formula	space group	case	functional	remark	result	experiment
ordered MgTi0.5Zr0.5O3	R3, rhombohedral	-	MACE-MPA-0 (machine-learned potential)	-	lowest optical phonon at the zone centre (negative if imaginary) 186.5 cm⁻¹	-
rutile GeO2	P42/mnm	-1% uniaxial strain along [100]	DFT-PBEsol	-	lowest optical phonon at the zone centre (negative if imaginary) 151.3 cm⁻¹; mean electronic relative permittivity 4.401; long-wavelength refractive index (mean over directions) 2.098	unstrained GeO2 (P42/mnm): electronic permittivity 4.1 (in the basal plane); unstrained GeO2 (tetragonal, rutile, P42/mnm): refractive index 2.05
LaCaAlTiO6	F-43m	-	SevenNet-0 (machine-learned potential)	-	lowest optical phonon at the zone centre (negative if imaginary) -169.0 cm⁻¹	-
SnSi5C6	P3m1	at 3 GPa	GFN1-xTB (tight binding)	-	lowest optical phonon at the zone centre (negative if imaginary) 79.51 cm⁻¹	-
cubic indium mononitride	-	+2% uniaxial strain along [111], other dimensions held	DFT (LDA)	-	lowest optical phonon at the zone centre (negative if imaginary) 451.7 cm⁻¹	-
ordered Mg0.5Zn0.5Te	Pmn21, orthorhombic	-	DFT-PBEsol	-	lowest optical phonon at the zone centre (negative if imaginary) 36.09 cm⁻¹	-
B4N3P	P-6m2, hexagonal	-	PET-MAD-S 1.6+D3(BJ) (machine-learned potential)	-	lowest optical phonon at the zone centre (negative if imaginary) -494.9 cm⁻¹	-
TiTaCo3Al3	Pmm2, orthorhombic	-	EAM (force field)	doubtful: it relaxed to a cell whose proportions differ from the given one's by over 8%	lowest optical phonon at the zone centre (negative if imaginary) 87.98 cm⁻¹	-
BiTaC2	R3m, rhombohedral	-	PET-OMat-S+D3(BJ) (machine-learned potential)	-	lowest optical phonon at the zone centre (negative if imaginary) 50.62 cm⁻¹	-
MgPtAs2	R3m, rhombohedral	-	PET-OMat-S (machine-learned potential)	-	lowest optical phonon at the zone centre (negative if imaginary) 25.98 cm⁻¹	-
NbVN2	Pmm2, orthorhombic	+1.6% biaxial strain in the (001) plane	DFT-PBE	-	lowest optical phonon at the zone centre (negative if imaginary) 253.3 cm⁻¹	-
InAg7O4	R-3m, rhombohedral	-	MACE-MPA-0 (machine-learned potential)	doubtful: it relaxed to a cell whose proportions differ from the given one's by over 8%	lowest optical phonon at the zone centre (negative if imaginary) -50.38 cm⁻¹	-
ordered W0.5Mo0.5SSe	-	sheet	DFT-PBE	-	lowest optical phonon at the zone centre (negative if imaginary) 114.9 cm⁻¹	-
rubidium niobate (RbNbO3)	P4mm, tetragonal	on the lattice of KNbO3	PET-MAD-S 1.6 (machine-learned potential)	-	lowest optical phonon at the zone centre (negative if imaginary) -109.0 cm⁻¹	-
trigonal tellurium	P3121, trigonal	-	DFT (LDA)	-	lowest optical phonon at the zone centre (negative if imaginary) 81.19 cm⁻¹	-
LaAsS3	P21/m, monoclinic	-	PET-MAD-S 1.6 (machine-learned potential)	-	lowest optical phonon at the zone centre (negative if imaginary) 43.89 cm⁻¹	-